First-principles data

When CsCl-type YAg is calculated with MACE-MPA-0 (a learned potential that was trained on PBE), at its own relaxed structure and not DFT's, the V/N is 24.4 Å³/atom. In the lab, it shows a volume of 23.70 Å³/atom (diffraction).

When NaI (space group Fm-3m) is calculated with r²SCAN, the K0 is 17 GPa. Experiment gives it a bulk modulus of 15.1 GPa (NaCl structure, 298 K, adiabatic).

When Ba6SbB3S12 (space group P2_1/c) is calculated with HSE06+D3, the a-axis lattice constant is 12.740 angstrom, the lattice parameter b is 20.824 angstrom, the c is 8.232 angstrom and the beta is 101.40 degrees.

When TiBe12 (space group I4/mmm) is calculated with revTPSS, the V/N is 8.5 Å³/atom.

We ran r²SCAN on LuNi2B2C (space group I4/mmm) and found that its V/N is 10.4 Å³/atom.

We ran r²SCAN on Mg2Pb (space group Fm-3m) and found that its V/N is 26.5 Å³/atom. Experimentally, it has a volume of 26.38 Å³/atom (293 K, diffraction).

We ran RPBE on YNiAl2 (space group Cmcm) and found that its V/N is 18.4 Å³/atom.

We ran B3LYP on SrCd2Sb2 (space group P-3m1) and found that its V/N is 32.4 Å³/atom. In the lab, it shows a volume of 30.04 Å³/atom (diffraction).

When SbAs (space group R3m) is calculated with vdW-DF2, the calculated VBM–CBM gap is 0.00 eV. As measured, SbAs (R3m) has a band gap of 0 eV (metallic, no gap).

When defect chalcopyrite HgGa2Se4 is calculated with HSE06, the calculated VBM–CBM gap is 1.86 eV. Experimentally, HgGa2Se4 (I-4) has a band gap of 1.95 eV.

We ran SCAN on D022 VAl3 (space group I4/mmm) and found that its V/N is 14.4 Å³/atom.

When rocksalt SrO (space group Fm-3m) (structure relaxed at the r²SCAN level) is calculated with r2SCAN0, the calculated lowest direct bandgap is 5.95 eV. As measured, it has a smallest direct gap of 5.79 eV (at X, at an unstated temperature, by optical measurements, on a single crystal).

We ran revPBE+D3 on Ag6Mo10O33 (space group P-1) (remark: D3 may have made this false) and found that its a-axis lattice constant is 7.556 angstrom, its lattice parameter b is 8.289 angstrom, its c is 11.486 angstrom, its unit-cell parameter α is 81.41 degrees, its beta is 77.55 degrees and its γ is 73.76 degrees.

When rhombohedral GeTe is calculated with r2SCAN0, the calculated lowest direct bandgap is 1.74 eV.

We ran r2SCAN+D4 on half-Heusler ZrCoSb and found that its formation energy per atom is -0.77 eV atom⁻¹.

When alpha-CoI2 (space group P-3m1) (on the r2SCAN+U+rVV10 structure) is calculated with LC-ωPBE, the calculated VBM–CBM gap is 7.57 eV.

We ran optB88-vdW on C40 VSi2 and found that its m_spin(V) is 0.00 μB.

When Ru2MnGe (space group Fm-3m) is calculated with r2SCAN+D3, the a-axis lattice constant is 5.947 angstrom. In the lab, Ru2MnGe (Fm-3m) shows a = 5.985 Å (L21, 298 K).

We ran PBE+D3 on rocksalt RbI (space group Fm-3m) and found that its compressional wave velocity vp is 2.26 km s⁻¹, its vT is 1.21 km s⁻¹ and its Debye temperature (ΘD) is 101 K. As measured, it has a longitudinal speed of sound of 2.25 km/s (at 298 K), a transverse speed of sound of 1.179 km/s (NaCl structure, polycrystal, derived from elastic constants and density, VRH average) and a Debye temperature of 115 K (calorimetric, fit at T near theta/2).

We ran rev-vdW-DF2 on Sr(OH)2 (space group Pnma) and found that its V/N is 11.6 Å³/atom.

We ran RPBE on Dy2S3 (space group Pnma) and found that its V/N is 22.3 Å³/atom. In experiments on it, the volume is 21.40 Å³/atom (diffraction).

We ran r2SCAN0 on cubic Ag2MoO4 (remark: of the electrons alone, at long wavelengths) and found that its RI is 2.00 and its optical birefringence is 0.000.

When schafarzikite (FeSb2O4) is calculated with PBE, the V/N is 16.1 Å³/atom. Measurements on FeSb2O4 (P42/mbc) find a volume of 15.58 Å³/atom (diffraction).

We ran RPBE on TaCl3 (space group C2/m) and found that its formation energy per atom is -1.12 eV atom⁻¹. As measured, TaCl3 (phase not stated) has a formation enthalpy of -540 kJ/mol.